Calculated properties

NbMoSi₄ [Cmmm], fixed CoMoSi₄ cell; PBE; calculated bandgap energy 0.00 eV
GaBN₂ [P3m1]; GW (G₀W₀@PBE); calculated bandgap energy 4.78 eV
rhombohedral perovskite caesium germanium chloride; GW (G₀W₀@PBE); calculated bandgap energy 3.76 eV
Al₂S₂Te [I4₁md]; HSE06@PBE; calculated bandgap energy 3.53 eV
magnesium iodide [R3̄m], -2.4% biaxial strain in (0001), no Poisson relaxation; HSE06@PBE; calculated bandgap energy 4.02 eV
Cd₆S₃Se₂Te [P3m1], under biaxial strain of -0.75% in the (0001) plane; PBEsol; calculated bandgap energy 0.00 eV
Sn2Sb2Te5 [P-1], P-1 order with 50% unlike pairs; HSE06; calculated bandgap energy 0.28 eV
LaScO3 [R-3c]; HSE06; calculated bandgap energy 5.78 eV; vs measured: LaScO3 (Pnma): band gap = 6.0 eV (onset of optical conductivity)
ordered Zr₀.₅Ti₀.₅Ge₀.₅Si₁.₅ [C2], under biaxial strain of -1% in the (001) plane; LDA; calculated bandgap energy 0.00 eV
NiSi3P4 [I-42m], at 2 GPa; GW (G₀W₀@PBEsol); calculated bandgap energy 0.51 eV
HfSi₅N₈ [Pm], fixed GeSi₅N₈ cell; HSE06; calculated bandgap energy 4.45 eV
calcite-type magnesium carbonate, ε_[112̄0] = +3.6%, uniaxial; GW (G₀W₀@PBE); calculated bandgap energy 8.24 eV
In₂Ga₃AlN₆ [Pm], +1.5% biaxial strain in (001), no Poisson relaxation; HSE06@PBE; calculated bandgap energy 1.50 eV
FeTeS [Pmn2₁], applied [001]–[100] shear of +2.25%; HSE06; calculated bandgap energy 1.38 eV
AuSi4 [Ccce]; r2SCAN+SOC; calculated bandgap energy 0.00 eV
InTe [P63/mmc]; r2SCAN+D3(BJ); calculated bandgap energy 0.51 eV; vs measured: InTe (P63/mmc): band gap = 2.1 eV (film, 1 layer, scanning tunnelling spectroscopy)
scheelite-type silver pertechnetate, ε_[001] = +2%, uniaxial; PBE; calculated bandgap energy 1.76 eV
ordered Sn₀.₅Si₀.₅C [P6₃mc], fixed PbSiC₂ cell; B3LYP; calculated bandgap energy 2.90 eV
Ba2ZrTiO6 [Fm-3m]; revPBE; calculated bandgap energy 2.35 eV; vs measured: Ba2ZrTiO6 (alloy, Pm-3m): band gap = 3.3 eV (diffuse reflectance)
ordered Na₀.₅Li₀.₅NbO₃ [R3], ε_[0001] = +1.5%, uniaxial; LDA; calculated bandgap energy 3.12 eV
ordered Hf₀.₅Zr₀.₅Sn₂S₆, two-dimensional (2D) nanosheet, +2% uniaxial strain along the shortest lattice vector; PBE0@PBE; calculated bandgap energy 2.76 eV
LiTiCo₆C₂ [P4/mmm]; PBEsol; calculated bandgap energy 0.00 eV
SnWO5 [Amm2], on the lattice of TiWO5; LDA; calculated bandgap energy 0.00 eV
rutile GeO2 [P42/mnm]; HSE06; calculated bandgap energy 3.54 eV; vs measured: band gap = 4.6 eV (rutile, single crystal, spectroscopic ellipsometry)